First-principles data

compound & symmetry & case & lab value & functional & remark & result \\
\hline
Au1 Bi1 Cs2 I6 & P4/mmm & - & - & GGA-PBEsol & - & mean atomic volume 42.9 Å³ per atom \\
Na3 Sb1 & P6$_3$/mmc & using the Na$_3$As cell parameters & Na3 Sb1 (hexagonal, Na3As type, P63/mmc): band gap = 1.1 eV (n-type) & GGA-PBE & - & theoretical smallest valence-to-conduction band gap at the same k-point 0.881 eV \\
Ni2Cu3 & C2/m & +1.5% biaxial strain in the (100) plane & - & PET-MAD-S 1.6 (machine-learned potential) & - & mean atomic volume 11.1 Å³ per atom \\
Ba2CaMoO6 & Fm-3m & - & - & r²SCAN & - & ΔH$_f$ -2.97 eV/atom \\
TiVO3 & R3c & - & - & GGA-PBE & - & a-axis length 5.014 Å; lattice parameter c 14.19 Å; density 4.735 g/cm3; average nearest-neighbor distance 1.977 Å \\
InAlO3 & R3c & +1% biaxial strain in the (0001) plane & - & LDA & - & mean atomic volume 10.1 Å³ per atom \\
SnSi5 & I-4m2 & - & - & PBE0@PBE & - & theoretical smallest valence-to-conduction band gap at the same k-point 1.463 eV \\
GaAl3PAs3 & R3m & - & - & PET-MAD-S 1.6 (machine-learned potential) & - & mean atomic volume 22.3 Å³ per atom \\
face-centered cubic Pb & - & - & C12 = 40.3 GPa (single crystal, 298 K) & WC & - & D(E) averaged from about 0.2 eV below to about 0.2 eV above E$_F$ 0.492 states/eV per atom; mean Fermi velocity ⟨v$_F$⟩ 14.35 10⁵ m/s; C12 42.09 GPa \\
N5 Nb4 Ta1 & Amm2 & under biaxial strain of -1.6% in the (001) plane & - & r²SCAN & - & a-axis length 2.833 Å; lattice parameter b 2.903 Å; lattice parameter c 25.80 Å; density 9.744 g/cm3; average nearest-neighbor distance 2.204 Å; shortest center-to-vertex distance in the N coordination polyhedron 2.199 Å \\
C7 Si6 Sn1 & R3m & +2% biaxial strain parallel to (11-20), zero out-of-plane strain & - & GGA-PBE & - & average nearest-neighbor distance 1.936 Å; shortest center-to-vertex distance in the Sn coordination polyhedron 2.080 Å; maximum distance from Sn to its first-shell neighbors 2.269 Å \\
WMo3N4 & P-6m2 & - & - & MACE-MPA-0 (machine-learned potential) & - & G$_H$ 218.2 GPa; Hill-averaged Young's modulus 561.5 GPa; largest normal-mode wavenumber at the simulation cell's Brillouin-zone center 618.1 cm⁻¹; relative energy vs. P-3m1 ordering 0.511 meV per atom \\
Fe2CoPd & P4/mmm & - & - & PET-OMat-S (machine-learned potential) & - & G$_H$ 55.84 GPa; Hill-averaged Young's modulus 148.7 GPa; C11 188.2 GPa; C12 93.85 GPa; C13 152.5 GPa; C33 218.3 GPa \\
Ag2 S1 & Fm-3m & - & Ag2 S1 (P21/c): volume = 17.97 Å³/atom (diffraction) & GGA-PBEsol & - & mean atomic volume 18.9 Å³ per atom \\
Mn1 Pt1 Te2 & P-3m1 & - & - & SCAN & - & D(E) averaged from about 0.4 eV below to about 0.4 eV above E$_F$ 0.532 states/eV per atom; highest spin moment of any atom 4.023 μ_B \\
BiCu3S3 & R-3 & +1.6% biaxial strain in the (0001) plane & BiCu3S3 (P212121): smallest direct gap = 1.18 eV (film, 80 K, optical absorption onset) & r²SCAN & - & theoretical smallest valence-to-conduction band gap at the same k-point 0.801 eV \\
Ge1 S8 Si2 Zr1 & I-4 & - & - & MACE-MPA-0 (machine-learned potential) & - & ΔH$_f$ -0.48 eV/atom \\
Al3 As1 P1 Sb1 & P3m1 & sheared by +0.75% between the [0001] and [11-20] axes & - & r²SCAN & - & frequency of the lowest Γ-point optical mode (negative values denote imaginary frequencies) 58.85 cm⁻¹ \\
AuCu5Sn4Bi2 & Cm & -2.25% biaxial strain in the (001) plane & - & r²SCAN & doubtful & energy difference ΔE with respect to the unstrained lattice 10.63 meV per atom \\
Al4 Ga1 In1 P6 & C222 & uniaxial strain ∥ [010]: +0.75% & - & WC & - & hole effective mass (harmonic mean over directions) 0.295 mₑ \\
Si2 Y1 Zn2 & P-3m1 & - & - & GGA-PBE & - & electronic DOS g(E$_F$) 0.374 states/eV per atom \\
BaSrTi2O6 & Cm & -1.5% biaxial strain in the (001) plane & - & rigid-ion Morse (force field) & doubtful & mean atomic volume 12.3 Å³ per atom \\
Br5 Cl1 Sb2 & Amm2 & - & - & PBE+D3(BJ) & - & density 4.118 g/cm3; average nearest-neighbor distance 2.783 Å; a-axis length 7.109 Å; lattice parameter b 11.60 Å; lattice parameter c 6.636 Å; average of the 6 shortest interatomic distances from the Sb site 2.811 Å \\
Be2 C2 Ta1 V1 & P-6m2 & - & - & GGA-PBEsol & - & D(E) averaged from about 0.2 eV below to about 0.2 eV above E$_F$ 0.467 states/eV per atom \\
Sn2SSe & Pmn21 & - & - & LDA & - & mean atomic volume 24.3 Å³ per atom \\
C1 Cu4 O6 Si1 & C2 & - & - & GGA-PBE & - & theoretical bandgap energy 1.45 eV \\
Nb1 O8 Ta3 & P4/mmm & - & - & GGA-PBE & without LO-TO splitting & highest phonon wavenumber at q = 0 (without LO–TO splitting) 566 cm⁻¹ \\
NaBiO3 & R3c & started as R3c & - & GGA-PBEsol & - & G$_H$ 57.55 GPa; Hill-averaged Young's modulus 144.8 GPa; ΔE relative to R-3c -7.22 meV per atom; Poisson's ratio ν$_H$ in the Hill approximation 0.258; longitudinal sound speed in the polycrystalline material 5.023 km/s \\
B1 Sb1 & - & 2D sheet & - & HSE06@PBE & - & theoretical bandgap energy 0.57 eV \\
Al1 Ga1 P2 & P3m1 & using the GaAlAs$_2$ cell parameters & - & GGA-PBEsol & without LO-TO splitting & highest phonon wavenumber at q = 0 (without LO–TO splitting) 377 cm⁻¹ \\
As4 Cu3 Mg3 & P-43m & - & - & GGA-PBE & - & D(E) averaged from about 0.2 eV below to about 0.2 eV above E$_F$ 0.503 states/eV per atom \\
Al8 As5 P3 & Cm & ordered Cm structure with 50% unlike-atom pairs & - & HSE06@PBE & - & theoretical smallest valence-to-conduction band gap at the same k-point 2.201 eV \\